Simulation summary

Compound, Space group, System, Theory, Remark, Result, expt.
Tl2SnPbS3, Cm, -, PET-MAD-S 1.6 (machine-learned potential), -, ΔHf -0.54 eV atom⁻¹, -
FeNiPt2, "P4/mmm, no. 123", -, r2SCAN+SOC, -, electronic DOS in a window of about ±0.2 eV centered on the Fermi energy 0.607 states/eV per atom; largest atomic spin magnetic moment 3.433 μB; maximum magnitude of the site-projected orbital moment 0.069 μB, -
AgTi, "Pmma, no. 51", -1.2% biaxial strain in the (010) plane, DFT (PBEsol), -, total magnetic moment per atom 0.28 Bohr magnetons per atom, -
AlCu, "P6/mmm, no. 191", -1.2% uniaxial strain along [1-100], r2SCAN+D4, -, V/N 14.7 Å^3/atom, unstrained AlCu (C2/m): volume 14.03 Å³/atom (diffraction)
O8Pb3Ta2, "R-3m, no. 166", on the lattice of Ba3Ta2O8, r2SCAN meta-GGA, without LO-TO splitting, highest phonon wavenumber at q = 0 (without LO–TO splitting) 885 cm-1, -
AlGa3N2P2, "P3m1, no. 156", -, HSE06 hybrid DFT, -, elastic stiffness constant C44 53.75 GPa; Poisson's ratio (Hill) 0.268; calculated Vickers hardness (empirical relation) 9.775 GPa; polycrystalline longitudinal sound velocity 6.862 km s⁻¹; vt (polycrystal) 3.864 km s⁻¹; Debye temperature ΘD from the average sound velocity 512.1 K, -
MoNTi, "Pmn21, no. 31", -, r2SCAN+SOC, -, V/N 12.0 Å^3/atom, -
AuSe2Y, "R-3m, no. 166", -, GW (G0W0@HSE06), -, calculated min. direct gap 3.764 eV, -
F4ORb2STe, "Cm, no. 8", -, DFT (PBEsol), -, vt (polycrystal) 1.354 km s⁻¹; Debye temperature ΘD from the average sound velocity 166.1 K, -
wurtz-kesterite Ag2S4SiZn, -, -3% uniaxial strain along [001], DFT-LDA, -, V/N 19.7 Å^3/atom, -
Al2CNOSc, "R-3m, no. 166", +3% uniaxial strain along [11-20], r2SCAN meta-GGA, -, "elastic strain energy 10.08 meV atom⁻¹; uniaxial stress (+ tensile, − compressive) 9.537 GPa", -
Hf2S2Se4Sn, "P3m1, no. 156", "+3% biaxial strain in the (0001) plane, other dimensions held", r2SCAN+D3(BJ), without LO-TO splitting, highest phonon wavenumber at q = 0 (without LO–TO splitting) 310 cm-1, -
AgGaO8Se2, "C2/m, no. 12", -1% biaxial strain in the (001) plane, r2SCAN meta-GGA, -, unit-cell edge length a 8.062 angstrom; lattice parameter b 5.348 angstrom; lattice parameter c 7.327 angstrom; density 4.880 g cm⁻³; mean nearest-neighbour (NN) spacing 1.731 angstrom; min. Se–1NN distance 1.610 angstrom, -
Ga2Pd4ScZr, "P-6m2, no. 187", -, DFT (PBEsol), without LO-TO splitting, highest phonon wavenumber at q = 0 (without LO–TO splitting) 219 cm-1, -
AlLiTe2, "P3m1, no. 156", -, r2SCAN meta-GGA, -, V/N 26.6 Å^3/atom, -
Cu2GeS3, "Imm2, no. 44", -, DFT (PBEsol), without LO-TO splitting, highest phonon wavenumber at q = 0 (without LO–TO splitting) 386 cm-1, -
cubic O2Zn, -, "+1% biaxial strain in the (110) plane, other dimensions held", GW (G0W0@HSE06), -, calculated min. direct gap 5.632 eV, -
LaMg2P3Zn, "P63/mmc, no. 194", -, r2SCAN meta-GGA, -, ΔHf -1.00 eV atom⁻¹, -
SbGa2Al2N5, R3m, -, r2SCAN meta-GGA, without LO-TO splitting, highest phonon wavenumber at q = 0 (without LO–TO splitting) 759 cm-1, -
FePdPt2, "P4/mmm, no. 123", +0.75% uniaxial strain along [110], N12, -, total magnetic moment per atom 1.05 Bohr magnetons per atom, -
C2MoNbW2, "Pm, no. 6", -, r2SCAN meta-GGA, -, resistivity ρ at 300 K 14.1 μΩ·cm, -
F6NaRu, "R-3, no. 148", +1% biaxial strain in the (0001) plane, r2SCAN+rVV10, -, total magnetic moment per atom 0.38 Bohr magnetons per atom, -
B3N2P, "I-4m2, no. 119", at 12 GPa, DFT-LDA, -, calculated min. direct gap 1.561 eV, -
AlC2Nb2W, "P3m1, no. 156", -, DFT (PBEsol), -, electronic DOS in a window of about ±0.4 eV centered on the Fermi energy 0.414 states/eV per atom; G_VRH 140.4 GPa; E_Hill 349.8 GPa; elastic stiffness constant C11 413.2 GPa; elastic stiffness constant C12 150.0 GPa; elastic stiffness constant C13 141.0 GPa, -